Computed values

CuMnCrO4 (copper manganese chromium oxide) in P4_122, No. 91 was studied in r²SCAN+U, where its energy of formation equals -1.81 eV per atom.
Within r²SCAN+rVV10, SrPbF4 (strontium lead fluoride) in P4/mmm, No. 123 is found to have a volume of 16.5 Å³ per atom.
RbTlBr3 in P21/c was studied in r²SCAN+rVV10, where its energy of formation equals -1.14 eV per atom.
Within r2SCAN, Ni3US4 (nickel uranium sulfide) in Pm-3n, No. 223 is found to have a bulk modulus of 108 GPa.
ilmenite-type NiMnO3 in R-3 (transition: Curie) was studied in PBE+U linear response, where its Curie-Weiss temperature by linear response equals -75 K, its magnon bandwidth by linear response equals 72 meV and its spin-wave stiffness by linear response equals 435 meV Å².
Within r2SCAN, MnFe2S4 (manganese iron sulfide) in Pc, No. 7 is found to have an energy of formation of -0.67 eV per atom.
Within PBE, TaNbS (tantalum niobium sulfide) in P4/nmm, No. 129 is found to have a density of 9.71 g/cm³, an energy above competing phases of 16 meV/atom, a cohesive energy of 6.72 eV/atom and a states at Fermi level of 0.70 per eV per atom.
Within r²SCAN+U+rVV10, CoO(OH) in R3m is found to have a net moment of 0.00 μB per atom.
Within r²SCAN+U, iron(III) oxide (Fe2O3) in P-1, No. 2 is found to have a largest atomic moment of 3.99 μB, a magnetisation of 0.53 T and a lead of parallel spins over the best other order of -202 meV per magnetic atom. When Fe2O3 (maghemite) is measured, the saturation magnetisation is 0.478 T (300 K). When Fe2O3 (α, corundum, R-3c) is measured, the ordered moment is 5 μB (for Fe, approximate, neutron diffraction).
Cs4AgH3 in Pm-3m was studied in DD-RSH-CAM with spin-orbit coupling, where its calculated band gap equals 1.94 eV.
Within r²SCAN+U, LiNbVF6 in P42nm is found to have a volume of 12.2 Å³ per atom.
FeGa2Se4 (iron gallium selenide) in P-42m, No. 111 was studied in r²SCAN+rVV10, where its shear modulus equals 27 GPa and its Young's modulus equals 68 GPa.
CsOsCl6 in R-3 (transition: Néel) was studied in r²SCAN+rVV10 fit to orders, where its Curie-Weiss temperature by the fit to orders equals -129 K, its magnon bandwidth by the fit to orders equals 21 meV and its magnon speed by the fit to orders equals 12.0 km/s.
Within r2SCAN, ScRu3Sn2 in P-3m1 is found to have a mismatch between the filled Ru d states and palladium's of 0.39 eV.
NbSe2Br2 in C2/m, No. 12 was studied in r²SCAN+D4, where its density equals 5.20 g/cm³ and its energy above competing phases equals -15 meV/atom.
Within r2SCAN, Cs3CuBr2F3 in P2/m is found to have a volume of 27.2 Å³ per atom.
Within r²SCAN+rVV10, Cs2CuInCl6 (cesium copper indium chloride) in Fm-3m, No. 225 (anion: Cl) is found to have an energy of hydrolysis to HCl of 0.38 eV per H₂O.
Within r2SCAN, layered LiCoO2 in R-3m is found to have a density of 5.12 g/cm³, an energy above competing phases of -53 meV/atom and a cohesive energy of 4.75 eV/atom. In the lab, LiCoO2 (R-3m) shows a density of 5.1 g/cm³ (layered, theoretical density).
Within HSE06, LuYV2O8 in I-4m2 is found to have a calculated band gap of 4.49 eV.
Within HSE06, CeCuNTe in P4/nmm, No. 129 is found to have a calculated band gap of 0.81 eV.
Within r2SCAN, MgAl2Si2 in P-3m1 is found to have a density of 2.35 g/cm³, an energy above competing phases of 38 meV/atom, a cohesive energy of 3.67 eV/atom and a states at Fermi level of 0.13 per eV per atom.
RbFeCl3 (rubidium iron chloride) in C2/c, No. 15 was studied in r²SCAN+U+rVV10, where its density equals 3.26 g/cm³ and its energy above competing phases equals -18 meV/atom.
thallium monosulfide (TlS) in R-3m, No. 166 was studied in r²SCAN+rVV10, where its volume equals 24.7 Å³ per atom. In the lab, TlS (I4/mcm) shows a volume of 25.76 Å³/atom (diffraction).
Within PBE, Cr4MnCoC2 (chromium manganese cobalt carbide) in Pmc2_1, No. 26 is found to have an energy of formation of -0.07 eV per atom.
Within HSE06, LaYS4 (lanthanum yttrium sulfide) in P2_1, No. 4 is found to have a calculated least direct gap of 1.79 eV.
LiAlSi2O6 in P2_12_12, No. 18 (temperature: 1200) was studied in PET-MAD corrected by r²SCAN, where its mean linear thermal expansion from 300 K to 1200 K in dynamics under a potential corrected by DFT equals 1.4 10⁻⁶/K, its largest less least expansion among the cell's axes, from 300 K to 1200 K, in dynamics under a potential corrected by DFT equals 10.0 10⁻⁶/K and its size of the mean linear thermal expansion from 300 to 1200 K equals 1.4 10⁻⁶/K.
Within r2SCAN, MgTcGe4 in I4/mcm is found to have a net moment of 0.00 μB per atom.
KLaSiS4 in P2_1, No. 4 was studied in HSEsol, where its calculated least direct gap equals 3.67 eV, its density equals 3.11 g/cm³ and its energy above competing phases equals -44 meV/atom. Experiment gives KLaSiS4 (monoclinic) a density of 3.127 g/cm³ (single crystal, from X-ray cell).
Sr2CoO3Cl in I4mm, No. 107 was studied in harmonic phonons (r²SCAN+U, with PBE+U's Born charges), where its lowest optical phonon at Γ (negative if imaginary) by r2SCAN+U equals 88 cm⁻¹, its highest phonon at Γ without the LO shift by r2SCAN+U equals 678 cm⁻¹, its lowest phonon among the waves that double the cell (negative if imaginary) by r2SCAN+U equals 25 cm⁻¹, its most imaginary phonon (negative, or 0 if there is none) by r2SCAN+U equals 0 cm⁻¹, its top of the phonon spectrum by r2SCAN+U equals 701 cm⁻¹ and its mean phonon frequency by r2SCAN+U equals 255 cm⁻¹.
Within r2SCAN, layered lithium iron(III) oxide is found to have a net moment of 0.00 μB per atom.
NdCrO4 in I41/amd was studied in r²SCAN+U (remark: 4f moments left out), where its largest atomic moment equals 0.75 μB, its magnetisation equals 0.00 T and its lead of parallel spins over the best other order equals -10 meV per magnetic atom. In experiments on it, the ordered moment is 0.66 μB (for Cr, at 2 K, by neutron diffraction, on a powder).
Within r2SCAN, bismuth tetratitanate (Bi2Ti4O11) in C2/m, No. 12 is found to have an energy to give off O2 of 4.55 eV per molecule and a mass that the first step gives off as O2 of 6.1 %.